Calculated properties

Crystal & Space group & System & measured & Theory & Remark & Result \\
\hline
HgPd$_2$Te$_6$ & R$\bar{3}$, no. 148 & - & - & r2SCAN+rVV10 & - & V/N 25.8 Å³ per atom \\
Bi2ZnO4 & P4/ncc & (101) surface & - & DFT-r2SCAN & perhaps lowered by a distortion & surface energy σ 0.46 J/m2 \\
(10$\bar{1}$1) TiMoN$_2$ surface & P6$_3$/mmc, no. 194 & - & - & DFT-r2SCAN & - & surface energy σ 1.15 J/m2 \\
SrZn6Pd7F42 & R-3 & - & - & r2SCAN0 & - & formation energy -2.04 eV/atom \\
GdLu2Al5O12 & I4122 & - & - & r2SCAN+rVV10 & the magnetic order is undecided & maximum local magnetic moment 6.87 μB; magnetization 0.00 T; energy change from FM to the most stable non-FM ordering -1 meV per magnetic atom \\
Sr4La5In5Ta2O24 & P-1 & ion: Bi3+, site: La1 & - & r2SCAN with spin-orbit coupling, ΔSCF & - & ΔE$_{Stokes}$(Bi³⁺) 0.34 eV \\
SrAl$_2$O$_4$ & P2$_1$/m, no. 11 & - & SrAl2O4 (P21): volume = 13.71 Å³/atom (diffraction) & PBE0 & - & V/N 11.1 Å³ per atom \\
Fe4CoSiB2 & I4/mcm & - & Fe4CoSiB2 (alloy, tetragonal Cr5B3 type, I4/mcm): saturation moment per atom = 0.905 μB (5 K, SQUID magnetometry) & DFT-r2SCAN & - & magnetization M 1.27 μB/atom \\